{"formula": "hexagonal GaTe", "sg": "P63/mmc", "case": "-1.2% uniaxial strain along [1-100]", "xc": "rVV10", "remark": "without LO-TO splitting", "maximum zone-center phonon frequency (no LO-TO splitting) [1/cm]": 267, "experimental value": "GaTe (P63/mmc): highest zone-centre phonon = 287 cm⁻¹ (by Raman spectroscopy, on a film)"}